r2SCAN meta-GGA gives orthorhombic TiPd5 in No. 65 a lattice constant a of 3.912 Å, a lattice constant b of 11.54 Å, a lattice constant c of 3.946 Å, a density of 10.81 g/cm³ and a mean distance to the nearest neighbour of 2.706 Å. r2SCAN meta-GGA predicts that cubic Mo3W in No. 223 has a density of 12.27 g/cm³, a mean distance to the nearest neighbour of 2.592 Å, a lattice constant a of 5.035 Å and a mean distance from Mo to its 14 nearest neighbours of 2.926 Å. r2SCAN meta-GGA predicts that Mg2HgZn3Te6 in P3m1 (on the lattice of Cd2HgZn3Te6) has a mean distance to the nearest neighbour of 2.710 Å and a mean distance from the Mg site to its 4 nearest neighbours of 2.785 Å. r2SCAN meta-GGA predicts that Ti4Pt in R-3m (remark: doubtful) has a Drude plasma energy (along c) of 3.098 eV. DFT (PBEsol) gives tetragonal AlPN2 in No. 115 a density of states within about 0.2 eV of the Fermi level of 0.244 states/eV per atom and a mean Fermi velocity of 8.054 10⁵ m/s. r2SCAN meta-GGA predicts that tetragonal HfSc3Ga4Sb4 in No. 107 has a lowest optical phonon at the zone centre (negative if imaginary) of 25.13 cm⁻¹. MACE-MPA-0 (machine-learned potential) gives monoclinic MgCuAl4 in No. 12 a volume of 16.4 Å³/atom. r2SCAN meta-GGA predicts that tetragonal SnGe3Si6 in No. 119 (uniaxial strain ∥ [110]: -3%, transverse dimensions constant) has an energy relative to the unstrained cell of 8.963 meV/atom and a uniaxial stress, positive in tension of -4.368 GPa. DFT (PBEsol) gives tetragonal LaCu2B2C in No. 139 (with the lattice vectors of LaIr2B2C) a resistivity times mean free path, ρλ (along c) of 11.48 10⁻¹⁶ Ω m². DFT (PBEsol) predicts that tetragonal MoIr in No. 123 (remark: without LO-TO splitting) has a highest zone-center phonon frequency of 169 cm-1. PET-OMat-S (machine-learned potential) gives Ta2Ru2CN in Pm a shear modulus (Hill average) of 86.56 GPa, a Young's modulus (Hill average) of 229.0 GPa, a Poisson's ratio (Hill average) of 0.323, a longitudinal speed of sound in a polycrystal of 5.026 km/s, a transverse speed of sound in a polycrystal of 2.570 km/s and an elastic Debye temperature of 369.8 K. r2SCAN meta-GGA gives tetragonal Rb4Li4TeSe3 in No. 107 (remark: doubtful) a hole mass (harmonic mean over directions) of 0.950 m_e. MACE-MPA-0 (machine-learned potential) predicts that tetragonal BaCd2Ge2 in No. 139 has a formation energy of -0.37 eV/atom. As measured, InNbO4 (P2/c) has a highest zone-centre phonon of 817 cm⁻¹ (powder, Raman spectroscopy). HSE12s+SOC predicts that wolframite indium orthoniobate (remark: without LO-TO splitting) has a highest zone-center phonon frequency of 847 cm-1. PET-OMAD-S (machine-learned potential) predicts that tetragonal HfTaSi in No. 129 has a lowest optical phonon at the zone centre (negative if imaginary) of 99.85 cm⁻¹. M06-SX predicts that orthorhombic HgGePAs in No. 24 (with the lattice vectors of CdGePAs) has a computed smallest direct gap of 0.360 eV.